cubic double perovskite NbAlSr2O6, +0.5% (110) biaxial strain by DFT (r2SCAN) => volume 11.9 Å³/atom
orthorhombic Ag5Ti3 [Amm2] by SCAN+rVV10 => volume 16.7 Å³/atom
β-ZrBaF6 by hybrid DFT (HSE06) => volume 15.1 Å³/atom [lab value: volume = 15.02 Å³/atom (293 K, diffraction)]
rhombohedral RhLa2 [R-3m], -1.6% (0001) biaxial strain by DFT (r2SCAN) => volume 32.1 Å³/atom
triclinic PbInCuTe3Se [P1] by DFT (r2SCAN) => volume 32.6 Å³/atom
hexagonal Ga2Co3Sr [P6/mmm] by hybrid DFT (HSE06) (remark: doubtful) => volume 17.7 Å³/atom
tetragonal AuRb2Br [P4/mmm] by PET-OMat-S (machine-learned potential) => volume 37.2 Å³/atom
IrCu8 [I4/mmm] by DFT (r2SCAN) => volume 11.8 Å³/atom
hexagonal AlNb4C2P [P-6m2] by SCAN => volume 14.2 Å³/atom
cubic Au3V [Pm-3m] by optB88-vdW => volume 17.5 Å³/atom
trigonal WTiCrN3 [P3m1] by DFT (r2SCAN) => volume 9.3 Å³/atom
RbAuO2 [Cmcm] by SevenNet-l3i5 (machine-learned potential) => volume 22.8 Å³/atom [lab value: volume = 20.89 Å³/atom (diffraction)]
monoclinic CaSrRa2Br8 [C2/m], +1% axial strain in the [010] direction by DFT-PBEsol => volume 35.0 Å³/atom
rhombohedral Cd6MgSe6Te [R3m] by DFT (r2SCAN) => volume 29.4 Å³/atom
monoclinic Cu2Pd [C2/m], pressure: 8 GPa by DFT (LDA) => volume 11.6 Å³/atom
tetragonal AlGa3N4 [I-42m], -1.5% axial strain in the [001] direction by GFN1-xTB (tight binding) => volume 12.7 Å³/atom
tetragonal AlGaBaSe4 [P4/nbm], +0.75% (001) biaxial strain by hybrid DFT (HSE06) => volume 29.7 Å³/atom
triclinic Sn4Zn3MgAs8 [P1] by hybrid DFT (HSE06) => volume 26.1 Å³/atom
monoclinic AlInBP3 [Cm], +1.2% axial strain in the [010] direction by PET-MAD-S 1.6 (machine-learned potential) => volume 18.8 Å³/atom
trigonal BeSrSbH [P3m1], +3% axial strain in the [0001] direction by DFT (LDA) => volume 18.1 Å³/atom
wurtzite CdTe [P63mc], pressure: 4 GPa by PET-OMAD-S (machine-learned potential) => volume 31.6 Å³/atom [lab value: CdTe (F-43m) at ambient pressure: volume = 34.01 Å³/atom (diffraction)]
rhombohedral Al2Ca3Te6 [R3], -3% (0001) biaxial strain by PBEsol+D3 => volume 33.8 Å³/atom
monoclinic YLaO3 [C2/m] by vdW-DF-cx => volume 14.9 Å³/atom
KIrSe2 [R3m] by mBEEF => volume 23.0 Å³/atom
tetragonal Al2RhTi [P4/mmm] by PET-OMAD-S (machine-learned potential) => volume 14.6 Å³/atom
tetragonal AlZnTa2 [I4/mmm] by SevenNet-l3i5 (machine-learned potential) => volume 16.4 Å³/atom
Na4Ag2PSb [Amm2] by optB88-vdW => volume 24.0 Å³/atom
trigonal MoBr6 [P-31m], pressure: 1.5 GPa by rVV10 => volume 27.2 Å³/atom
monoclinic Ga2CdSe2Te2 [C2] by hybrid DFT (HSE06) => volume 29.6 Å³/atom
rhombohedral Ag2CuSr3As3 [R32], pressure: 2 GPa by DFT (r2SCAN) => volume 23.6 Å³/atom
tetragonal AgZn5Si [P4/mmm] by r2SCAN+SOC => volume 15.6 Å³/atom
Ti3Au [P4/mmm], +2% biaxial strain in the (001) plane by PET-OMAD-S (machine-learned potential) => volume 16.6 Å³/atom [lab value: unstrained Ti3Au (Pm-3m): volume = 17.83 Å³/atom (diffraction)]